{"compound": "ZrVS4", "space_group": "Pc", "method": "r²SCAN", "formation energy [eV/atom]": -1.28}
{"compound": "InGa₂Sb₃", "space_group": "P3m1", "system": "tin substitutional on antimony (site 3 of 6), 1 in 18", "method": "PET-OMat-S+D3(BJ) (machine-learned potential)", "substitution energy [eV]": 0.34}
{"compound": "(100)-oriented Zr₂Co₂Au surface", "space_group": "P4/mbm", "system": "3.4 Å film", "method": "PBEsol", "density of states within about 0.2 eV of the Fermi level [states/eV per atom]": 1.100, "spin polarisation near the Fermi level [%]": -14.78, "largest spin moment on one atom [μB]": 0.459}
{"compound": "alpha-cristobalite SiO₂", "space_group": "P4₁2₁2", "method": "r²SCAN", "volume [Å³/atom]": 14.4, "experiment": "volume = 14.40 Å³/atom (338 K, diffraction)"}
{"compound": "La₄Al₃O₁₀", "space_group": "I4/mmm", "method": "HISS", "density of states within about 0.4 eV of the Fermi level [states/eV per atom]": 0.096}
{"compound": "(112̄0)-oriented ZrPd₂O₆ surface", "space_group": "P3̄1m", "system": "5.1 Å film", "method": "r²SCAN", "electron affinity [eV]": 6.31}
{"compound": "BaScP", "space_group": "P4/nmm", "method": "HSE06", "calculated band gap [eV]": 0.00}
{"compound": "Zr2Ti3Ge4", "space_group": "P21/c", "method": "SOGGA", "calculated band gap [eV]": 0.00}
{"compound": "MnFeAl4", "space_group": "P4/mmm", "system": "Ni substituting for Mn, 1 in 4", "method": "PBEsol+DMFT", "largest lasting moment of a d shell in the paramagnet [μB]": 1.063, "largest instantaneous moment of a d shell [μB]": 2.075}
{"compound": "Al₄N₃P", "space_group": "P3m1", "method": "r²SCAN", "lattice constant a [Å]": 3.269, "lattice constant c [Å]": 10.76}
{"compound": "BaMg2As2O8", "space_group": "R-3", "system": "Sn substituting for As, 1 in 8", "method": "PBEsol", "net spin moment of the cell [μB]": 1, "largest spin moment on one atom [μB]": 0.535}
{"compound": "(110)-oriented Sc₄HfPd₅ surface", "space_group": "P4/mmm", "system": "9.2 Å film", "method": "PET-OMat-S (machine-learned potential)", "surface energy [J/m2]": 1.12}